Simulation summary

With r2SCAN+rVV10, we obtain for KOsO$_2$F$_2$ (C222$_1$) a maximum magnetic moment on an individual atom of 0.89 Bohr magnetons, a net magnetization of 0.00 T and an E(lowest non-FM order) − E(FM) of -111 meV per magnetic atom.
Calculations on GdCoNi3B (Cmmm) with DFT-r2SCAN (remark: the magnetic order is undecided) yield a maximum magnetic moment on an individual atom of 7.06 Bohr magnetons, a net magnetization of 0.00 T and an unsigned degree of spin polarisation at E$_F$ of 0.0 %.
Calculations on BaCoS$_2$ (Cmcm) with DFT-HSE06 yield a maximum magnetic moment on an individual atom of 2.46 Bohr magnetons, a net magnetization of 0.00 T and an E(lowest non-FM order) − E(FM) of -109 meV per magnetic atom. As measured, BaCoS2 (P4/nmm) has an ordered moment of 3 μB (for Co, roughly, by neutron diffraction, on a powder).
Calculations on MnP4 (C2/c) with DFT-r2SCAN (remark: the magnetic order is undecided) yield a maximum magnetic moment on an individual atom of 1.21 Bohr magnetons, a net magnetization of 0.00 T, an unsigned degree of spin polarisation at E$_F$ of 0.0 % and an E(lowest non-FM order) − E(FM) of -4 meV per magnetic atom.
With DFT-r2SCAN, we obtain for SnReF$_6$ (R$\bar{3}$) a maximum magnetic moment on an individual atom of 1.47 Bohr magnetons, a net magnetization of 0.00 T and an E(lowest non-FM order) − E(FM) of -1 meV per magnetic atom.
Calculations on MnV$_2$F$_6$ (P4$_2$/mnm) with r2SCAN+U yield a maximum magnetic moment on an individual atom of 4.26 Bohr magnetons, a net magnetization of 0.10 T and an E(lowest non-FM order) − E(FM) of -6 meV per magnetic atom.
With DFT-r2SCAN, we obtain for palladium difluoride (Pbcn) a maximum magnetic moment on an individual atom of 1.33 Bohr magnetons, a net magnetization of 0.00 T and an E(lowest non-FM order) − E(FM) of -110 meV per magnetic atom.
Calculations on RbCrSnO$_4$ (Pm) with r2SCAN+U yield a maximum magnetic moment on an individual atom of 2.49 Bohr magnetons, a net magnetization of 0.00 T and an E(lowest non-FM order) − E(FM) of -6 meV per magnetic atom.
Calculations on Gd$_2$AuGe (Amm2) with DFT-r2SCAN yield a maximum magnetic moment on an individual atom of 7.14 Bohr magnetons, a net magnetization of 1.76 T, an unsigned degree of spin polarisation at E$_F$ of 59 % and an E(lowest non-FM order) − E(FM) of 7 meV per magnetic atom.
Calculations on Ca$_4$CoO$_5$ (I4/m) with r2SCAN+U+rVV10 yield a maximum magnetic moment on an individual atom of 2.65 Bohr magnetons, a net magnetization of 0.00 T and an E(lowest non-FM order) − E(FM) of -17 meV per magnetic atom.
Calculations on NiAs-type titanium(II) telluride (P6$_3$/mmc) with DFT-r2SCAN (remark: the magnetic order is undecided) yield a maximum magnetic moment on an individual atom of 0.10 Bohr magnetons, a net magnetization of 0.03 T, an unsigned degree of spin polarisation at E$_F$ of 10 % and an E(lowest non-FM order) − E(FM) of 1 meV per magnetic atom.
Calculations on Pb2MnWO6 (R-3) with r2SCAN+U yield a maximum magnetic moment on an individual atom of 4.25 Bohr magnetons, a net magnetization of 0.00 T and an E(lowest non-FM order) − E(FM) of -7 meV per magnetic atom.